At the r2SCAN level, FeB (iron boride) (space group I41/amd) shows a largest atomic magnetic moment of 2.19 μ_B, a net magnetization of 1.52 T, an absolute value of the spin polarization at EF of 39 % and an energy of the lowest non-ferromagnetic order relative to the ferromagnetic state of 29 meV per magnetic atom. Measurements on FeB (FeB type, Pnma) find a saturation moment per atom of 0.56 μB (bulk magnetic measurements). Measurements on FeB (Pnma) find an ordered moment of 1.1 μB (for Fe, 4 K, magnetisation).
At the HSE06 level, K2Ba4Fe4Sn3O17 (space group R32) shows a formation energy from the elements of -2.04 eV atom⁻¹.
According to r2SCAN, the (110) surface plane of Ti-W-Pt compound Ti2W3Pt (space group P4/mmm) has a surface energy of 2.74 J/m².
At the r2SCAN level, TiReO4 (titanium rhenium oxide) (space group C2/m) shows a G-modulus of 112 GPa and a Young's modulus of 291 GPa.
According to r2SCAN, the (10-17) surface plane of NbCr4C3 (niobium chromium carbide) (space group R-3m) has a surface energy of 2.10 J/m².
According to HSE06, Mo2O5 (space group Cccm) has a mean altermagnetic spin-splitting energy calculated with the HSE06 hybrid functional of 0.366 eV.
At the r²SCAN+U+rVV10 level, Ba4CdScRuMoO12 (space group Pmmn) shows a formation energy from the elements of -2.69 eV atom⁻¹.
At the r²SCAN+rVV10 level, CuC (space group Cmce) shows a net magnetization of 0.00 μ_B/atom.
According to r²SCAN+rVV10, CuHgPCl (space group C2/m) has a signed distance to the hull of all other phases (positive above) of 54 meV atom⁻¹.
According to r2SCAN, Ca2NiAg (space group Cmcm) has an average volume per atom of 24.4 Å³ per atom.
At the PBEsol+DMFT at 600 K with a fixed double counting, paramagnetic level, TiCrAs (space group Pnma) (double counting: fixed, bands: pbesol, kelvin: 600) shows an energy gap from paramagnetic DMFT of 0.0 eV, a mass enhancement m*/m from DFT+DMFT of 2.60, a DMFT Sommerfeld coefficient Cel/T per formula unit of 22.9 mJ/(mol K²), a largest long-lived local moment of the paramagnet along a single axis from dynamical mean-field theory of 1.50 μ_B and a maximum root-mean-square z component of the instantaneous local moment in DMFT of 2.49 μ_B.
According to r2SCAN, Ba2SiSb6 (space group R-3m) has a crystal density of 6.15 g cm⁻³, a signed distance to the hull of all other phases (positive above) of 284 meV atom⁻¹, an E_coh of 3.00 eV atom⁻¹ and a total density of states (TDOS) at EF of 0.54 per eV per atom.